When ordered W0.5Mo0.5S2 (Pm, No. 6) (+2.25% (001) biaxial strain, out-of-plane dimension fixed) is calculated with r2SCAN, the theoretical smallest direct gap is 1.512 eV. Experiment gives unstrained W0.5Mo0.5S2 (alloy, P63/mmc) a smallest direct gap of 1.85 eV (photoluminescence).
We ran GLLB-SC on SnPbO3 (Amm2, No. 38) (-3.6% isotropic strain within the (001) plane) and found that its mh* (harmonic average over directions) is 0.799 m_0.